| Formula | Space group | Case | Functional | Remark | Highest zone-center phonon [cm⁻¹] | experimental value |
|---|---|---|---|---|---|---|
| RuNb3O8 | R-3 | - | SevenNet-0 (machine-learned potential) | without LO-TO splitting | 516 | - |
| NaScHf2O6 | I-42m | - | SevenNet-l3i5 (machine-learned potential) | without LO-TO splitting | 818 | - |
| W2S3Se | P3m1 | -2.4% (0001) biaxial strain | PBE+D3(BJ) | without LO-TO splitting | 441 | - |
| GaInNAs | P3m1 | - | PET-MAD-S 1.6 (machine-learned potential) | without LO-TO splitting | 550 | - |
| Ta4CoNi3Si4 | Pm | - | MACE-MPA-0 (machine-learned potential) | without LO-TO splitting | 420 | - |
| NaNbS2 | P6_3/mmc | - | r2SCAN meta-GGA | without LO-TO splitting | 413 | - |
| LaSc2SbO6 | R32 | - | SevenNet-0 (machine-learned potential) | without LO-TO splitting | 647 | - |
| FeScO3 | R32 | - | rigid-ion Morse (force field) | not the ground state; without LO-TO splitting | 815 | - |
| GeSi3 | C2/m | P = 4 GPa | DFT-LDA | without LO-TO splitting | 533 | Si0.75Ge0.25 (diamond-type random alloy, Fd-3m): highest zone-centre phonon 502 cm⁻¹ (film, 300 K, Raman scattering) |
| 1T-platinum diselenide | P-3m1 | fixed PtS2 cell | rev-vdW-DF2 | without LO-TO splitting | 232 | - |
| B2 CuZn | - | - | DFT (PBEsol) | without LO-TO splitting | 214 | - |
| SnSe2 | - | sheet | DFT (PBE) | without LO-TO splitting | 250 | - |
| cubic LaAlO3 | Pm-3m | +2.25% biaxial strain in the (001) plane, other dimensions held | DFT-LDA | without LO-TO splitting | 692 | - |
| RuWCrN3 | P3m1 | - | MACE-MPA-0 (machine-learned potential) | without LO-TO splitting | 570 | - |
| orthorhombic silicon diselenide | - | +1.5% (001) biaxial strain | r²SCAN+D3(BJ) | without LO-TO splitting | 508 | unstrained SiSe2 (bulk chain structure of edge-sharing tetrahedra, Ibam): highest zone-centre phonon 515 cm⁻¹ (Raman) |
| Bi3GaO6 | R3 | - | DFT (PBE) | without LO-TO splitting | 540 | - |